DFT results

At the EAM (force field) level, PbMg₅ (space group R32, No. 155) shows a mean atomic volume of 24 Å³/atom.
According to GGA-PBEsol, Cd₄Ag₅Mg (space group P4/mmm, No. 123) ((110) in-plane biaxial strain of -1%) has a mean atomic volume of 18 Å³/atom.
According to GGA-PBE, TiZr₂HfO₈ (space group P4̄m2, No. 115) has a mean atomic volume of 11 Å³/atom.
According to GGA-PBE, NiIrSr₂O₆ (space group I4/m, No. 87) (at a pressure of 16 GPa) (remark: doubtful) has a mean atomic volume of 11 Å³/atom.
According to GGA-PBEsol, In₂PAs (space group P4̄m2, No. 115) has a mean atomic volume of 27 Å³/atom.
According to GGA-PBE, ZnMg₆O₇ (space group R3̄m, No. 166) (uniaxial strain ε = +1.6% along [0001]) has a mean atomic volume of 10 Å³/atom.
According to SevenNet-l3i5 (machine-learned potential), GaInN₂ (space group Cm, No. 8) (uniaxial strain ε = -0.5% along [010]) has a mean atomic volume of 14 Å³/atom.
According to r²SCAN, Ba2ZrPbO6 (space group I4/m) (+0.8% biaxial strain in the (001) plane) has a mean atomic volume of 15 Å³/atom.
According to rev-vdW-DF2, Ge₄SSe₃ (space group Pm, No. 6) ((001) in-plane biaxial strain of -0.5%) has a mean atomic volume of 23 Å³/atom.
At the GGA-PBE level, PdCs₂I₂F₄ (space group C2/m, No. 12) ((010) in-plane biaxial strain of +2.4%) shows a mean atomic volume of 33 Å³/atom.
At the GGA-PBEsol level, VCa₃O₄ (space group Pm3̄m, No. 221) shows a mean atomic volume of 12 Å³/atom.
At the GGA-PBE level, ReMoO6 (space group P4/mmm) shows a mean atomic volume of 14 Å³/atom.
At the GGA-PBEsol level, GeSi₁₄C (space group P3m1, No. 156) (uniaxial strain ε = -0.8% along [112̄0]) shows a mean atomic volume of 19 Å³/atom.
At the GFN1-xTB (tight binding) level, Ge₇Si (space group P3m1, No. 156) ((0001) in-plane biaxial strain of -0.5%) shows a mean atomic volume of 24 Å³/atom.
According to DFT-LDA, Cu (space group Fm-3m) (at 12 GPa) has a mean atomic volume of 10 Å³/atom. Experimentally, Cu (Fm-3m) at ambient pressure has a volume of 11.58 Å³/atom (diffraction).
According to PET-OMat-S (machine-learned potential), stannite-type ZnCu₂GeTe₄ has a mean atomic volume of 28 Å³/atom.
According to GGA-PBEsol, NbTa₃HfC₅ (space group I4mm, No. 107) ((100) in-plane biaxial strain of +1.5%) has a mean atomic volume of 11 Å³/atom.
At the CHGNet 0.3.0 (machine-learned potential) level, CuPt-ordered AlGaAs₂ shows a mean atomic volume of 24 Å³/atom.
At the r2SCAN+rVV10 level, WC-type VN (space group P-6m2) shows a mean atomic volume of 8 Å³/atom. In experiments on VN (Fm-3m), the volume is 8.82 Å³/atom (293 K, diffraction).
At the r²SCAN level, rock-salt tin selenide shows a mean atomic volume of 27 Å³/atom. In experiments on SnSe (Fm-3m), the volume is 27.27 Å³/atom (diffraction).
According to GGA-PBE, silver phosphate (space group C2/c, No. 15) ((010) in-plane biaxial strain of +1%) has a mean atomic volume of 15 Å³/atom. As measured, unstrained Ag3PO4 (P-43n) has a volume of 13.68 Å³/atom (diffraction).
According to r²SCAN, Co3Ni4Cu3 (space group P3m1) (+2% biaxial strain in the (0001) plane) has a mean atomic volume of 11 Å³/atom.
According to DFT-LDA, Ac2ZnSn (space group Fm-3m) (+1% biaxial strain in the (001) plane) has a mean atomic volume of 30 Å³/atom.
At the PET-OMAD-S (machine-learned potential) level, willemite-II Si3N4 (space group I-43d) (+1.2% biaxial strain in the (111) plane) shows a mean atomic volume of 10 Å³/atom. Experimentally, unstrained Si3N4 (P63/m) has a volume of 10.40 Å³/atom (295 K, diffraction).
At the PET-OMAD-S (machine-learned potential) level, TaSiC₂ (space group P3m1, No. 156) shows a mean atomic volume of 12 Å³/atom.
At the GGA-PBEsol level, InSc₂Y₃N₆ (space group Cm, No. 8) ((001) in-plane biaxial strain of +2%) shows a mean atomic volume of 13 Å³/atom.
At the SevenNet-0 (machine-learned potential) level, Al₆Cu₂CoMn₃ (space group P4/mmm, No. 123) (at a pressure of 5 GPa) shows a mean atomic volume of 12 Å³/atom.
At the CHGNet 0.3.0+D3(BJ) (machine-learned potential) level, GeSiN2O (space group Cm) (+1.5% uniaxial strain along [010]) shows a mean atomic volume of 13 Å³/atom.
At the GGA-PBEsol level, Ni₃Mn₃AsP₂ (space group P6̄, No. 174) ((0001) in-plane biaxial strain of -1.2%) shows a mean atomic volume of 11 Å³/atom.
According to GGA-PBE, Ge₆SiO₈ (space group P6₃mc, No. 186) has a mean atomic volume of 17 Å³/atom.
At the MACE-MPA-0 (machine-learned potential) level, Ni₂PAs (space group C2/m, No. 12) (at a pressure of 8 GPa) shows a mean atomic volume of 13 Å³/atom.
At the DFT-LDA level, KCuNbN2 (space group P-4m2) shows a mean atomic volume of 16 Å³/atom.